| Compound | Symmetry | System | Theory | Remark | V/N [Å³ per atom] | experimental value |
|---|---|---|---|---|---|---|
| CuAgZn | I4mm | - | HISS+SOC | - | 14.6 | - |
| Ga5IrTi | P4/mmm | - | PET-OMat-S (machine-learned potential) | - | 16.7 | - |
| AlNiMn | P4/nmm | - | HSE06 hybrid DFT | - | 11.3 | - |
| Li4RbCsAs2 | Pmm2 | - | PET-MAD-S 1.6+D3(BJ) (machine-learned potential) | - | 25.2 | - |
| CuY2Mg | P4/mmm | - | DFT-LDA | - | 22.3 | - |
| Pb3GaIn2Zn2Sr2 | C2 | - | GGA-PBEsol | - | 26.8 | - |
| alpha-PbO2-type GeO2 | - | (001)-plane biaxial strain: -1.5% | PET-MAD-S 1.6+D3(BJ) (machine-learned potential) | - | 8.9 | unstrained GeO2 (P42/mnm): volume = 9.22 Å³/atom (diffraction) |
| SrKCO3F | P-6m2 | - | GGA-PBEsol | - | 15.9 | volume = 16.07 Å³/atom (293 K, diffraction) |
| PtCuMo | I4mm | - | PET-OMAD-S (machine-learned potential) | - | 13.8 | - |
| MgSc2Ga | P4/mmm | - | PET-OMat-S (machine-learned potential) | doubtful: it relaxed to a cell whose proportions differ from the given one's by over 8% | 20.6 | - |
| Zr6PtPd | Pm-3 | - | HISS | - | 20.3 | - |
| Ru5Ge | P2/m | uniaxially strained by +2% along [010] | HSE06 hybrid DFT | - | 13.6 | - |
| SnTiCaO5 | C2/c | - | rigid-ion Morse (force field) | - | 13.4 | - |
| PtFeSi2 | P4/mmm | - | HSE06 hybrid DFT | - | 12.7 | - |
| Ni2PtSc | P4/mmm | under an applied pressure of 10 GPa | MACE-MPA-0 (machine-learned potential) | - | 13.3 | - |
| Al2AsBi | C222 | - | PET-OMat-S (machine-learned potential) | - | 28.0 | - |